{"compound": "CoGa2SSe3", "space_group": "P1", "method": "DFT-HSE06", "remark": "not the ground state", "hole effective mass (harmonic mean over directions) [m_e]": 0.401, "maximum site-projected spin moment [Bohr magnetons]": 2.570}
{"compound": "MgZn5S6", "space_group": "C222", "system": "-2% uniaxial strain along [001]", "method": "DFT-PBEsol", "hole effective mass (harmonic mean over directions) [m_e]": 0.435, "median optical transition energy [eV]": 6.206, "strain energy per atom [meV per atom]": 1.271, "σ_uniaxial (tensile > 0) [GPa]": -0.959}
{"compound": "Fe3Cu4", "space_group": "R3", "system": "on the lattice of Fe3Ni4", "method": "PBEsol+DMFT", "largest local d moment surviving at long times in the paramagnet [Bohr magnetons]": 1.924, "largest instantaneous d-shell moment m_inst [Bohr magnetons]": 2.407, "m*/m_band": 4.542}
{"compound": "Fe5B2Si", "space_group": "I4/mcm", "system": "+0.8% axial strain in the [100] direction", "method": "DFT-r2SCAN", "total magnetic moment per atom [μB/atom]": 1.4, "experiment": "Fe5B2Si (I4/mcm): net moment = 1.13 μB/atom (at 5 K, from the magnetisation in 5 T, on a polycrystal)"}
{"compound": "Ru9Co", "space_group": "P-6m2", "method": "PET-OMat-S (machine-learned potential)", "V/N [Å3/atom]": 14}
{"compound": "TaNbPd", "space_group": "P4/nmm", "system": "(001) biaxial strain, ε = -4.5%", "method": "DFT (LDA)", "theoretical E_g [eV]": 0.0}
{"compound": "ZrIrCuIn", "space_group": "F-43m", "method": "DFT-PBEsol", "bulk modulus K [GPa]": 170}
{"compound": "AuAlOSe", "space_group": "P4/nmm", "method": "r2SCAN+rVV10", "enthalpy of formation [eV atom⁻¹]": -1.0}
{"compound": "Rh3Sn4", "space_group": "R-3m", "method": "DFT-r2SCAN", "V/N [Å3/atom]": 19}
{"compound": "Au2ZnGeS4", "space_group": "Pmn21", "method": "DFT-PBEsol", "enthalpy of formation [eV atom⁻¹]": -0.3}
{"compound": "ordered In0.5Al0.5Se", "space_group": "P4/mmm", "method": "DFT-PBEsol", "remark": "without LO-TO splitting", "highest phonon wavenumber at q = 0 (without LO–TO splitting) [cm^-1]": 165}
{"compound": "TiTa3CN3", "space_group": "P3m1", "method": "RPA@r2SCAN", "enthalpy of formation [eV atom⁻¹]": -1.0}
{"compound": "Mo8Ni", "space_group": "I4/mmm", "method": "EAM (force field)", "stiffness matrix element C44 [GPa]": 107.9, "ν_VRH": 0.291, "polycrystalline longitudinal sound velocity [km/s]": 6.161, "S-wave velocity of the polycrystalline material [km/s]": 3.347, "Debye temperature from elastic constants [K]": 447.7}
{"compound": "BaGeV2O8", "space_group": "P-3m1", "method": "DFT-r2SCAN", "enthalpy of formation [eV atom⁻¹]": -2.6}
{"compound": "Co3AgAu3", "space_group": "I4mm", "method": "DFT-PBEsol", "enthalpy of formation [eV atom⁻¹]": 0.1}
{"compound": "ZrSe3", "space_group": "P21/m", "system": "-0.8% uniaxial strain along [001]", "method": "HSE06+D3", "theoretical E_g [eV]": 1.1, "experiment": "unstrained ZrSe3 (P21/m): band gap = 1.1 eV (single crystal, 295 K, optical absorption)"}
{"compound": "Y4CoRh5Sn4", "space_group": "Pm", "method": "DFT-PBEsol", "remark": "doubtful: the average over energy may be far from the value at the Fermi level itself, and can even change the other way", "density of states N(E) averaged over approximately E_F ± 0.4 eV [states/eV per atom]": 0.582}
{"compound": "Mg5ZnSTe5", "space_group": "P3m1", "method": "DFT-HSE06", "average electron effective mass [m_e]": 0.20}
{"compound": "GeBiSbTe4", "system": "atomically thin sheet", "method": "DFT-HSE06", "theoretical minimum vertical band gap [eV]": 0.815}
{"compound": "C8H20Cu2I2N4S4", "space_group": "P-1", "system": "(010) biaxial strain, ε = +0.75%", "method": "r2SCAN+D3(BJ)", "V/N [Å3/atom]": 12, "experiment": "unstrained C8H20Cu2I2N4S4 (P-1): volume = 12.75 Å³/atom (296 K, diffraction)"}
{"compound": "ordered Mg0.25Cd0.75O", "space_group": "Pmmm", "method": "DFT-r2SCAN", "theoretical minimum vertical band gap [eV]": 0.526}
{"compound": "KAgGe2H6", "space_group": "Pm", "method": "DFT-HSE06", "density [g/cm^3]": 2.628, "average nearest-neighbour interatomic distance [Å]": 1.749, "lattice constant a [Å]": 5.178, "b [Å]": 5.599, "lattice parameter c [Å]": 6.954, "cell angle beta (conventional cell) [°]": 110.8}
{"compound": "MgIrSn2", "space_group": "Cmcm", "system": "+3% uniaxial strain along [001]", "method": "DFT-r2SCAN", "V/N [Å3/atom]": 21}
{"compound": "ordered Mg0.25Zn0.75Pt", "space_group": "I4/mmm", "system": "(100) biaxial strain, ε = -1.2%", "method": "DFT-PBEsol", "V/N [Å3/atom]": 14}
{"compound": "PbSi4", "space_group": "Imm2", "method": "DFT-PBEsol", "bulk modulus K [GPa]": 72}
{"compound": "Sn3SeTe2", "space_group": "C2/c", "system": "(001) biaxial strain, ε = -1.6%", "method": "SOGGA", "strain energy per atom [meV per atom]": 3.119, "mean in-plane normal stress in the tension-positive convention [GPa]": -1.028}
{"compound": "LiNbO3-type TiMnO3", "method": "rSCAN", "maximum site-projected spin moment [Bohr magnetons]": 4.107, "experiment": "ordered moment = 3.9 μB (for Mn, 2 K, neutron diffraction)"}
{"compound": "C2H8ZnN2O4Te2", "space_group": "P21/c", "system": "pressure: 8 GPa", "method": "rVV10", "remark": "doubtful: the cell isn't fully relaxed", "hole effective mass (harmonic mean over directions) [m_e]": 0.843}
{"compound": "UPSe", "space_group": "P4/nmm", "system": "+0.8% axial strain in the [001] direction", "method": "DFT-r2SCAN", "V/N [Å3/atom]": 22, "experiment": "unstrained UPSe (P4/nmm): volume = 21.30 Å³/atom (diffraction)"}
{"compound": "Rb2CsNbO4", "space_group": "I-42m", "system": "+3% shear strain between [001] and [100]", "method": "DFT-HSE06", "theoretical minimum vertical band gap [eV]": 4.981}
{"compound": "MgZr2Mo", "space_group": "P4/mmm", "method": "SOGGA11", "remark": "doubtful: it relaxed to a cell whose proportions differ from the given one's by over 8%", "V/N [Å3/atom]": 22}
{"compound": "Ti2PtAl3", "space_group": "P63/mmc", "system": "(0001) biaxial strain, ε = +2%", "method": "MS-B86bl", "remark": "doubtful", "strain energy per atom [meV per atom]": 9.164, "mean in-plane normal stress in the tension-positive convention [GPa]": 4.665}